DFT results

cubic PbHfO3 in Pm-3m was studied in PW91 (remark: doubtful: it includes the strain energy of another functional's geometry), where its formation enthalpy equals -2.51 eV atom⁻¹. Si2 Ta1 Ti1 in Pmmm was studied in revPBE, where its electronic density of states near the Fermi level (within about 0.2 eV) equals 0.550 states/eV per atom and its average Fermi velocity equals 5.004 10⁵ m/s. Within PBE0@PBE, a 2D slab of As1 Bi3 Se6 (+4.8% uniaxial strain along the shortest lattice vector, other dimensions fixed) is found to have a computed min. direct gap of 2.094 eV. Within DFT (LDA), NaTl-type LiCd in Fd-3m is found to have a volume per atom of 16.7 A^3/atom. Within DFT (r2SCAN), Mo1 O8 Ta1 V1 in Cm (P = 10 GPa) is found to have a maximum distance from O to its first-shell neighbors of 2.097 Å and a volume change of -5.435 %. Within DFT (r2SCAN), Hf1 N4 Ti1 Zr2 in P2/m is found to have a shortest center-to-vertex distance in the N coordination polyhedron of 2.199 Å and a maximum distance from N to its first-shell neighbors of 2.295 Å. Within PET-OMat-S (machine-learned potential), Al1 Ga1 In1 O6 Y1 in R3 ((0001)-plane biaxial strain: +0.5%) is found to have a volume per atom of 11.2 A^3/atom. Lu3 S4 Sc1 in Pm-3m was studied in DFT-PBE (remark: without LO-TO splitting), where its maximum zone-center phonon frequency (no LO-TO splitting) equals 297 cm-1. Within MACE-MPA-0 (machine-learned potential), Ni3 Pd4 in R-3m (remark: without LO-TO splitting) is found to have a maximum zone-center phonon frequency (no LO-TO splitting) of 261 cm-1. Within DFT (LDA), NaCl-type thulium antimonide (remark: doubtful) is found to have an electronic density of states near the Fermi level (within about 0.2 eV) of 4.729 states/eV per atom and an average Fermi velocity of 0.743 10⁵ m/s. 4H-silicon carbide in P6₃mc ((0001)-plane biaxial strain: -1.6%) was studied in Tersoff (force field), where its volume per atom equals 10.1 A^3/atom. In experiments on unstrained SiC (R3m), the volume is 10.33 Å³/atom (diffraction). La2ScV in Pmm2 was studied in DFT (LDA), where its volume per atom equals 24.3 A^3/atom.